Computed values

| formula | symmetry | system | method | remark | result | experiment |
|---|---|---|---|---|---|---|
| (0 1 0)-oriented Sc3Ru2Co surface | Cmmm, no. 65 | 19.9-Å-thick slab | HSE06 | - | calculated band gap 0.00 eV | - |
| Fe4Ni | R-3m | (0001) surface, 10.0 Å film | SOGGA | doubtful: it includes the strain energy of another functional's geometry | surface energy per unit area 2.69 J m-2 | - |
| RuAuZn2 | P4/mmm, no. 123 | neutral antisite Au on the Ru sublattice (AuRu), 32-atom cell, μ_i = μ_i(pure element) | PET-MAD-S 1.6 (machine-learned potential) | - | ΔE_f -0.03 eV | - |
| Hf4GaSnN2 | P-6m2, no. 187 | Zr substituting for Hf (ZrHf) (site 2 of 2), substituted fraction x = 1/16 | r²SCAN | doubtful | density of states within about 0.4 eV of the Fermi energy 0.343 states/eV per atom | - |
| Pd4Pt4In | I4/mmm | - | HISS | - | density of states within about 0.4 eV of the Fermi energy 0.574 states/eV per atom; energy relative to the composition-weighted average of Pt8In and Pd8In in their I4/mmm forms -25.94 meV/atom | - |
| thortveitite-type In2Ge2O7 | C2/m | - | DD-r²SCANH | - | calculated largest energy gap near the Fermi level 5.166 eV; calculated energy gap between occupied and unoccupied states 5.166 eV | band gap 4.43 eV |
| (10-10)-oriented MnCuGa surface | P-62m, no. 189 | 8.1-Å-thick slab | r²SCAN+rVV10 | - | density of states within about 0.2 eV of the Fermi energy 0.475 states/eV per atom; spin polarization near E_F -30.39 %; largest on-site spin moment 4.123 Bohr magnetons | - |
| LaIr2Ga2 | I4/mmm, no. 139 | neutral antisite La on the Ga sublattice (LaGa), 25-atom supercell | r²SCAN | - | density of states within about 0.4 eV of the Fermi energy 0.395 states/eV per atom | - |
| Ca2Bi2Se5 | P-3m1 | - | HSE06+D3(BJ) | - | calculated largest energy gap near the Fermi level 1.478 eV; calculated energy gap between occupied and unoccupied states 1.478 eV | - |
| TiFeP | P-62m | Se substituting for P (next to 3 Fe and 6 Ti), 1 in 9 | HSE06 | - | ΔE_sub 1.56 eV | - |
| Ta2RuNiSn2 | I-42d, no. 122 | Co substituting for Ru (CoRu), substituted fraction x = 1/4 | HSE06 | doubtful: it includes the strain energy of another functional's geometry | ΔE_sub 1.20 eV | - |
| Ga7AsSb6 | Imm2, no. 44 | Sn substituting for Sb (SnSb) (site 3 of 3), substituted fraction x = 1/12 | r²SCAN | - | length of lattice vector a 4.290 Å; unit cell dimension b 30.11 Å; unit-cell edge length c 6.045 Å; average distance from the dopant site to its 4 nearest neighbors 2.604 Å; relative change in mean atomic volume -0.033 % | - |
| (0 1 0)-oriented LaSeO3F surface | P-1, no. 2 | 13.4-Å-thick slab | HSE06 | - | surface energy per unit area 0.51 J m-2 | - |
| CaWO4 | I41/a | Hf substituting for Ca, 10% Hf | r²SCAN | doubtful: differences from other cells or methods may come from unequal k-meshes, smearings or other settings | largest on-site spin moment 0.183 Bohr magnetons | - |
| RbKNaSb | P-3m1, no. 164 | - | GGA-PBEsol | - | m_e* 0.11 m₀ | - |
| Mg8RuRh3Ir2Au2 | Pm, no. 6 | - | optB88-vdW | doubtful: it includes the strain energy of another functional's geometry | E_f -0.46 eV/atom | - |
| Sn5Ge5Si6 | P1, no. 1 | - | r²SCAN+rVV10 | - | calculated energy gap between occupied and unoccupied states 0.000 eV | - |
| MoRuIrO6 | P3m1 | - | GGA-PBEsol | - | density of states within about 0.2 eV of the Fermi energy 0.291 states/eV per atom; spin polarization near E_F -5.71 %; Voigt–Reuss–Hill shear modulus 97.55 GPa; isotropic Young's modulus in the Voigt–Reuss–Hill (VRH) scheme 264.5 GPa; c11 436.1 GPa; c12 268.2 GPa | - |
| TiAu9 | C2/m | - | HSE06 | - | density of states within about 0.4 eV of the Fermi energy 0.336 states/eV per atom | - |
| (1 0 1)-oriented Ni3InAl2 surface | P4/mmm, no. 123 | 11.1-Å-thick slab | HSE06 | - | workfunction 4.17 eV | - |
| CrWCN | P3m1 | (11-20) surface, 4.2 Å film | HSE06 | - | density of states within about 0.2 eV of the Fermi energy 0.247 states/eV per atom; spin polarization near E_F 22.28 %; largest on-site spin moment 1.911 Bohr magnetons | - |
| CsHgFCl2 | P21/m | S substituting for F, 1 in 6 | vdW-DF-cx | - | total spin moment per cell 1 Bohr magnetons; largest on-site spin moment 0.710 Bohr magnetons | - |
| Sr4Ca3 | I4/mmm | - | GGA-PBEsol | without LO-TO splitting | ω_max(Γ) 154 cm⁻¹ | - |
| CuAgBiO4 | P-1, no. 2 | - | LDA | - | total magnetic moment per atom 0.00 μB/atom | - |
| KNiCl3 | C2/m, no. 12 | - | r²SCAN | - | total magnetic moment per atom 0.40 μB/atom | - |
| Ba3Se2Po | P-3m1 | (10-10) surface, 12.3 Å film | HSE06 | - | ionization potential (IP) 4.24 eV | - |
| Sr5Au2Ag | Fmmm, no. 69 | Ni substituting for Au (NiAu), substituted fraction x = 1/8 | HSE06 | - | ΔE_sub 1.77 eV | - |
| (1 1 0)-oriented Cs2OsCl6 surface | Fm-3m, no. 225 | 10.8-Å-thick slab | r²SCAN | - | ionization potential (IP) 5.40 eV | - |
| CdAs2 | I4122 | - | r²SCAN | - | length of lattice vector a 8.051 Å; unit-cell edge length c 4.708 Å | a = 7.954, c = 4.678 Å |
| Sr3SiN3 | R-3, no. 148 | - | GGA-PBEsol | - | calculated band gap 0.21 eV | - |
| In2Te3 | P1, no. 1 | sheet, 2L | LDA | doubtful | electron affinity (EA) 5.30 eV | - |
| Mg5Rh6Bi | Cmmm | (010) surface, 6.6 Å film | HSE06 | - | workfunction 4.29 eV | - |